First-principles data

Compound; Symmetry; Case; Method; Remark; Result; experiment
(11-20) ordered Hg₀.₂₅Zn₀.₇₅S₀.₂₅Te₀.₇₅ surface; P3m1, trigonal; 10.6 Å film; DFT-PBEsol; -; ionisation energy 5.07 eV; -
Ca₂SnO₄ (calcium orthostannate); Pbam, orthorhombic; -; HSE06+SOC; -; "theoretical width of the largest electronic gap close to E_F 4.570 eV; theoretical highest occupied to lowest unoccupied eigenvalue gap 4.570 eV"; band gap = 5.05 eV
Nb5Ir4Pd; P4/mmm; (101) surface, 5.6 Å film; DFT-HSE06; -; density of states within about 0.2 eV of the Fermi energy 0.850 states/eV per atom; -
(110) Ru₃CoNiAl₅ surface; P4mm, tetragonal; 6.3 Å film; DFT-PBEsol; -; density of states within about 0.2 eV of the Fermi energy 0.902 states/eV per atom; -
alpha-nickel molybdate; -; -; LDA+SOC; -; "largest single-site spin moment (m_max) 1.473 μB; maximum magnitude of the site-projected orbital moment 0.173 μB"; ordered moment = 1.45 μB (for Ni, 1.5 K, neutron powder diffraction)
(100) perovskite lanthanum vanadite surface; Pnma, orthorhombic; 11.0 Å film; DFT-r2SCAN; not the ground state; surface energy 1.39 J/m^2; -
CaTl₂O₄; Cmcm, orthorhombic; Ba at the Ca position, 1 in 6; MACE-MPA-0 (machine-learned potential); -; energy of substitution 0.96 eV; -
ScInS3; -; neutral S vacancy (next to 2 In and 1 Sc) in a sheet, 20-atom cell; DFT-HSE06; -; "theoretical width of the largest electronic gap close to E_F 2.064 eV; theoretical highest occupied to lowest unoccupied eigenvalue gap 2.064 eV"; -
(100) MgLaCuGa₂ surface; I-4m2, tetragonal; 8.5 Å film; DFT-HSE06; doubtful: it includes the strain energy of another functional's geometry; surface energy 1.14 J/m^2; -
ScVPd₁₄; P4/mmm, tetragonal; neutral Pd-site vacancy (site 3 of 5), 32-atom cell; DFT-PBEsol; -; "density of states within about 0.4 eV of the Fermi energy 1.162 states/eV per atom; spin polarisation near the Fermi level 7.10 %; largest single-site spin moment (m_max) 0.712 μB"; -
WCuAl; P3₁12, trigonal; -; PET-MAD-S 1.6 (machine-learned potential); -; E_form 0.20 eV atom⁻¹; -
Ta5NbCd4; Cmmm; -; DFT-r2SCAN; -; theoretical band gap 0.00 eV; -